Computed values

With r2SCAN+U+rVV10, we obtain for WFeMn2O6 in P1, triclinic a maximum atomic magnetic moment μ_max of 4.15 Bohr magnetons, a Js of 0.00 T and a FM stabilisation energy against the most favourable competing order of -28 meV per magnetic atom. Calculations on CrTeI in R3m, rhombohedral with r2SCAN+rVV10 yield a maximum atomic magnetic moment μ_max of 3.20 Bohr magnetons, a Js of 0.00 T and a FM stabilisation energy against the most favourable competing order of -1 meV per magnetic atom. With r2SCAN+U, we obtain for Zr5Mn2O12 in P-1, triclinic a maximum atomic magnetic moment μ_max of 4.18 Bohr magnetons, a Js of 0.00 T and a FM stabilisation energy against the most favourable competing order of -2 meV per magnetic atom. With HSE06+D3, we obtain for V2MgSe4 in C2/m, monoclinic (remark: the magnetic order is undecided) a maximum atomic magnetic moment μ_max of 1.85 Bohr magnetons, a Js of 0.34 T and a FM stabilisation energy against the most favourable competing order of 1 meV per magnetic atom. Calculations on InMnTi2 in P4/mmm, tetragonal with r2SCAN meta-GGA yield a maximum atomic magnetic moment μ_max of 2.57 Bohr magnetons, a Js of 0.00 T, a modulus of the electron spin polarization P(EF) of 0.00 % and a FM stabilisation energy against the most favourable competing order of -5 meV per magnetic atom. As measured, FeCsO2 (Pbca) has an ordered moment of 3.9 μB (for Fe, neutron powder diffraction). With HSE06 hybrid DFT, we obtain for FeCsO2 in P212121, orthorhombic a maximum atomic magnetic moment μ_max of 3.71 Bohr magnetons, a Js of 0.00 T and a FM stabilisation energy against the most favourable competing order of -342 meV per magnetic atom. With r2SCAN meta-GGA, we obtain for Re4Al6La6Sr6Ba3O35 in Immm, orthorhombic a maximum atomic magnetic moment μ_max of 1.10 Bohr magnetons, a Js of 0.00 T and a FM stabilisation energy against the most favourable competing order of -393 meV per magnetic atom. With r2SCAN meta-GGA, we obtain for Au2ScRuO6 in Pc a maximum atomic magnetic moment μ_max of 1.39 Bohr magnetons, a Js of 0.00 T, a modulus of the electron spin polarization P(EF) of 33 % and a FM stabilisation energy against the most favourable competing order of -117 meV per magnetic atom. Calculations on MoRuAu2O6 in Cmmm, orthorhombic with r2SCAN meta-GGA yield a maximum atomic magnetic moment μ_max of 0.55 Bohr magnetons, a Js of 0.00 T, a modulus of the electron spin polarization P(EF) of 0.00 % and a FM stabilisation energy against the most favourable competing order of -28 meV per magnetic atom. With r2SCAN+U+rVV10, we obtain for V3BiO6 in P21/c, monoclinic a maximum atomic magnetic moment μ_max of 1.51 Bohr magnetons, a Js of 0.00 T and a FM stabilisation energy against the most favourable competing order of -26 meV per magnetic atom. With r2SCAN+rVV10, we obtain for CoCsBr3 in P63/mmc, hexagonal (remark: the magnetic order is undecided) a maximum atomic magnetic moment μ_max of 2.58 Bohr magnetons and a Js of 0.23 T. With r2SCAN+U+rVV10, we obtain for Fe3(OH)9·H2O in P21, monoclinic a maximum atomic magnetic moment μ_max of 4.03 Bohr magnetons, a Js of 0.00 T and a FM stabilisation energy against the most favourable competing order of -126.1 meV per magnetic atom. With r2SCAN meta-GGA, we obtain for AlV2 in I4/mmm, tetragonal (remark: the magnetic order is undecided) a maximum atomic magnetic moment μ_max of 0.68 Bohr magnetons, a Js of 0.00 T, a modulus of the electron spin polarization P(EF) of 0.00 % and a FM stabilisation energy against the most favourable competing order of -2.4 meV per magnetic atom. Calculations on Zn2Ru3MnZr6O2 in R-3m, rhombohedral with r2SCAN meta-GGA yield a maximum atomic magnetic moment μ_max of 3.42 Bohr magnetons, a Js of 0.00 T, a modulus of the electron spin polarization P(EF) of 0.00 % and a FM stabilisation energy against the most favourable competing order of -37 meV per magnetic atom. With r2SCAN meta-GGA, we obtain for Tc2Bi2O7 in I-42d, tetragonal a maximum atomic magnetic moment μ_max of 1.58 Bohr magnetons, a Js of 0.00 T and a FM stabilisation energy against the most favourable competing order of -138.1 meV per magnetic atom. Calculations on AlWO5 in P21 with r2SCAN+rVV10 (remark: the magnetic order is undecided) yield a maximum atomic magnetic moment μ_max of 0.57 Bohr magnetons, a Js of 0.08 T and a FM stabilisation energy against the most favourable competing order of 0.0 meV per magnetic atom.